Calculated properties

PET-MAD-S 1.6+D3(BJ) (machine-learned potential) predicts that SnSiSSe3 (space group P3m1) has an elastic constant C44 of 9.43 GPa and a Poisson's ratio (Hill average) of 0.269.
DFT-PBE gives Ti (space group Fm-3m) an elastic constant C44 of 57.76 GPa, a Poisson's ratio (Hill average) of 0.347, a longitudinal speed of sound in a polycrystal of 5.854 km/s, a transverse speed of sound in a polycrystal of 2.833 km/s and an elastic Debye temperature of 365.9 K. Experimentally, Ti (P63/mmc) has a Poisson's ratio of 0.321 (isotropic), a longitudinal speed of sound of 6.07 km/s (polycrystal, 295 K) and a transverse speed of sound of 3182 m/s (293 K). Experimentally, Ti (phase not stated) has a Debye temperature of 420 K (low temperature limit).
PET-OMat-S (machine-learned potential) gives tetragonal Co4FePt3 (space group I4/mmm) an elastic constant C44 of 120.6 GPa.
PET-MAD-S 1.6+D3(BJ) (machine-learned potential) gives rhombohedral BiSb3SeTe5 (space group R3m) an elastic constant C44 of 20.87 GPa.
PET-OMat-S+D3(BJ) (machine-learned potential) gives hexagonal InS (space group P-6m2) (lattice fixed to that of InSe) an elastic constant C44 of 6.01 GPa.
DFT-PBE predicts that wurtzite InSb (remark: doubtful) has an elastic constant C44 of 15.02 GPa, a Poisson's ratio (Hill average) of 0.293, a Vickers hardness (empirical estimate) of 2.628 GPa, a longitudinal speed of sound in a polycrystal of 3.345 km/s, a transverse speed of sound in a polycrystal of 1.808 km/s and an elastic Debye temperature of 180.5 K. When InSb (F-43m) is measured, the Poisson's ratio is 0.298 (isotropic average of measured elastic constants), the longitudinal speed of sound is 3.66 km/s (298 K) and the transverse speed of sound is 1.91 km/s (293 K). When InSb (sphalerite, F-43m) is measured, the Vickers hardness is 220 kgf/mm² (square pyramid, H50). When InSb (zincblende, F-43m) is measured, the Debye temperature is 200 K (from elastic constants).
DFT-PBEsol predicts that cubic LaLuAl2O6 (space group Fm-3m) has an elastic constant C44 of 154.8 GPa, a Poisson's ratio (Hill average) of 0.226, a longitudinal speed of sound in a polycrystal of 7.353 km/s, a transverse speed of sound in a polycrystal of 4.377 km/s and an elastic Debye temperature of 663.6 K.
PET-MAD-S 1.6 (machine-learned potential) predicts that tetragonal Sc2AlGaP4 (space group P4/mmm) has an elastic constant C44 of 32.60 GPa.
MACE-MPA-0 (machine-learned potential) predicts that HfZrGe2O8 (space group I-4) has an elastic constant C44 of 72.72 GPa, a Poisson's ratio (Hill average) of 0.312, a longitudinal speed of sound in a polycrystal of 6.869 km/s, a transverse speed of sound in a polycrystal of 3.591 km/s and an elastic Debye temperature of 542.5 K.
PET-OMat-S (machine-learned potential) gives rhombohedral La2FeAl3 (space group R-3m) an elastic constant C44 of 41.82 GPa, a Poisson's ratio (Hill average) of 0.271, a longitudinal speed of sound in a polycrystal of 4.762 km/s, a transverse speed of sound in a polycrystal of 2.671 km/s and an elastic Debye temperature of 319.7 K.
PET-OMat-S (machine-learned potential) gives C40 VSi2 (space group P6422) an elastic constant C44 of 120.7 GPa. Measurements on it find a C44 of 135.7 GPa (experimental value quoted from Chu et al. 1996).
PET-OMat-S (machine-learned potential) gives hexagonal W5MoN6 (space group P-6m2) an elastic constant C44 of 84.06 GPa, a Poisson's ratio (Hill average) of 0.337, a longitudinal speed of sound in a polycrystal of 6.047 km/s, a transverse speed of sound in a polycrystal of 3.000 km/s and an elastic Debye temperature of 460.2 K.
PET-OMAD-S (machine-learned potential) gives anti-Ruddlesden-Popper Ca4Sb2O (space group I4/mmm) an elastic constant C44 of 27.95 GPa, a Poisson's ratio (Hill average) of 0.228, a longitudinal speed of sound in a polycrystal of 4.892 km/s, a transverse speed of sound in a polycrystal of 2.905 km/s and an elastic Debye temperature of 328.5 K.
PBE+D3 predicts that In3As2P (space group P3m1) (remark: doubtful) has an elastic constant C44 of 22.46 GPa, a Poisson's ratio (Hill average) of 0.301, a Vickers hardness (empirical estimate) of 3.800 GPa, a longitudinal speed of sound in a polycrystal of 4.136 km/s, a transverse speed of sound in a polycrystal of 2.206 km/s and an elastic Debye temperature of 241.3 K.
DFT-PBE predicts that rock-salt InP (space group Fm-3m) has an elastic constant C44 of 27.62 GPa, a Poisson's ratio (Hill average) of 0.291, a longitudinal speed of sound in a polycrystal of 4.631 km/s, a transverse speed of sound in a polycrystal of 2.513 km/s and an elastic Debye temperature of 301.5 K. In the lab, InP (F-43m) shows a Poisson's ratio of 0.36, a longitudinal speed of sound of 5.13 km/s and a Debye temperature of 321 K. In the lab, InP (zincblende, F-43m) shows a transverse speed of sound of 3.1 km/s (300 K).
GFN1-xTB (tight binding) predicts that rhombohedral ordered Ga0.4Al0.6As (space group R3m) has an elastic constant C44 of 25.23 GPa, a Poisson's ratio (Hill average) of 0.301, a Vickers hardness (empirical estimate) of 4.344 GPa, a longitudinal speed of sound in a polycrystal of 4.809 km/s, a transverse speed of sound in a polycrystal of 2.564 km/s and an elastic Debye temperature of 301.7 K.